DFT results

crystal	symmetry	case	experiment	functional	remark	calculated band gap [eV]
MnFe$_2$B$_4$	Immm	-	-	r2SCAN	-	0.0
Mn2GaSi	I4mm	-	-	r2SCAN	-	0.0
lithium ditungstate	P$\bar{1}$	-	band gap = 4.03 eV (powder, UV-Vis diffuse reflectance)	HSE06	-	5.1
Cd$_2$ZnTe$_2$Se	P3m1	-	-	G0W0 with spin-orbit coupling	-	1.3
BaSr2O3	Fddd	-	-	HSE06	-	4.2
V2GaN	P63/mmc	no spin	-	r2SCAN	-	0.0
SrCaSi	Pnma	-	-	HSE06	-	0.8
cubic potassium chlorostannate	-	-	-	HSE06	-	3.7
Na2H2P2O7·6H2O	C2/c	-	-	GW (G₀W₀@r2SCAN)	-	9.3
CoZn$_3$	I4/mmm	-	-	r2SCAN	-	0.0
PbZrO$_4$	Cmmm	-	-	G0W0 with spin-orbit coupling	-	2.6
Si$_2$Te	Pmmn	-	-	HSE06	-	0.0
Sc$_2$GeSe	I4$_1$/amd	-	-	HSE06	-	0.0
TiPdGe	P-62m	-	-	r2SCAN	-	0.0
sodium indium double tungstate	P2/c	-	-	HSE06	-	4.8
Re$_2$Be	I4/mcm	-	-	r2SCAN	-	0.0
RbEr$_2$Cu$_3$Se$_5$	Cmcm	-	-	HSE06	4f levels left out	2.0
Rb2MoS4	Pnma	-	-	HSE06	-	2.3
CaZn$_2$N$_2$	P$\bar{3}$m1	-	band gap = 1.8 eV (trigonal P-3m1, powder, 300 K, diffuse reflectance)	HSE06	-	1.9
Li$_2$SnGeS$_4$	I$\bar{4}$2m	-	-	HSE06	-	2.4
SrLa2Y2O7	P42/mnm	-	-	HSE06	-	4.9
potassium magnesium trichloride	Pm$\bar{3}$m	-	-	HSE06	-	5.9
niobium trisulphide-I	-	-	band gap = 1.0 eV (photoconduction edge)	HSE06	-	1.1
sodium indate	R$\bar{3}$m	-	band gap = 3.9 eV (rhombohedral delafossite, powder, diffuse reflectance spectroscopy)	HSE06	-	3.6